compound; space group; case; method; result; measured
trigonal ordered Ga0.5Al0.5N; No. 156; -; r²SCAN; "D_calc 4.75 g/cm³; cohesive energy of the solid 5.14 eV per atom"; -
trigonal CsSi21As3; No. 162; -; r²SCAN; total magnetic moment per atom 0.00 μB per atom; -
Ni2Rh2As5; P-6m2; (0001) surface; RPBE; RPBE adsorption energy of H -0.10 eV; -
tetragonal Cs2La2ThTi2O10; No. 139; -; r²SCAN; calculated min. direct gap 2.46 eV; -
tetragonal Mg3Pt4Ag2Ga2Bi; No. 139; -; r²SCAN; total magnetic moment per atom 0.00 μB per atom; -
triclinic KZn7Pd7NbF48; No. 1; -; GGA-PBEsol; "shear modulus μ 22 GPa; Young modulus 53 GPa"; -
tetragonal SrCaW2O8; No. 82; -; r2SCAN+U, scaled to measurement; r2SCAN+U-derived photon energy of Mn(II) emission 2.24 eV; -
sulvanite-type Cu3VTe4; -; neutral Cu vacancy (Vac_Cu), Cu-rich; r²SCAN; defect formation enthalpy ΔHf 0.83 eV; -
Hf2TaSi2; P4/mbm; (111) surface; r²SCAN; workfunction 4.25 eV; -
GeSi14C15; Cm; -; r2SCAN+rVV10; "shear modulus μ 199 GPa; Young modulus 463 GPa"; -
CaAl2O4; Pnma; -; an estimate of Ce³⁺'s light (PBEsol ΔSCF and a learned potential's force constants); "estimated Stokes shift for trivalent cerium 0.30 eV; estimated PL linewidth of each Ce(III) doublet component at room temperature 231 meV"; -
white tin (Sn); -; -; r2SCAN+rVV10; "D_calc 7.27 g/cm³; cohesive energy of the solid 3.39 eV per atom; electronic density of states at the Fermi level N(EF) 0.429 per eV per atom"; density 7.3 g/cm³ (white tin, 293 K), cohesive energy 3.13 eV per atom (0 K)